MS-B86bl run on Mn in R-3m, no. 166, +2% biaxial strain parallel to (0001), zero out-of-plane strain finished: density of states within about 0.2 eV of the Fermi level = 1.366 states/eV per atom, mean Fermi velocity = 2.772 10⁵ m/s, energy relative to the unstrained cell = 14.26 meV/atom, mean in-plane stress, positive in tension = 12.92 GPa
r2SCAN+SOC run on rock-salt PbSe in Fm-3m finished: volume = 29 Å³ per atom [experimental value: volume = 28.67 Å³/atom (298 K, diffraction)]
LDA run on Co2Ni2GeTi in P4mm finished: density of states within about 0.2 eV of the Fermi level = 1.059 states/eV per atom
PBEsol run on CsRb2Na3Bi2 in R-3m (remark: without LO-TO splitting) finished: highest zone-center phonon frequency = 234 cm⁻¹
r2SCAN run on Ba2SnS3 in C2/c finished: calculated band gap = 2.2 eV
r2SCAN-L run on Ta3Sn in Pm-3n, no. 223, -1% axial strain in the [111] direction (remark: doubtful: the k-mesh, or the interpolation on it, may be too coarse) finished: energy relative to the unstrained cell = -0.152 meV/atom, uniaxial stress, positive in tension = 0.212 GPa
N12 run on Cu2ScGaSe4 in I-42m finished: lowest optical phonon at the zone centre (negative if imaginary) = 53.53 cm⁻¹
PBEsol run on LuTaO4 in Cmc21, no. 36 finished: mean electron effective mass = 1.70 electron masses
SevenNet-0+D3(BJ) (machine-learned potential) run on Ca4PBiCl2 in P2/m, no. 10 finished: formation energy = -1.6 eV per atom
HSE06 run on Li2BeZnSb2 in P-4m2, no. 115 finished: calculated band gap = 1.3 eV
TASK run on In3AlP2As2 in P3m1, no. 156, -4.5% [1-100] uniaxial strain, lateral dimensions fixed finished: calculated band gap = 1.5 eV
rSCAN run on CaCuNiP2 in I-4m2 finished: formation energy = -0.8 eV per atom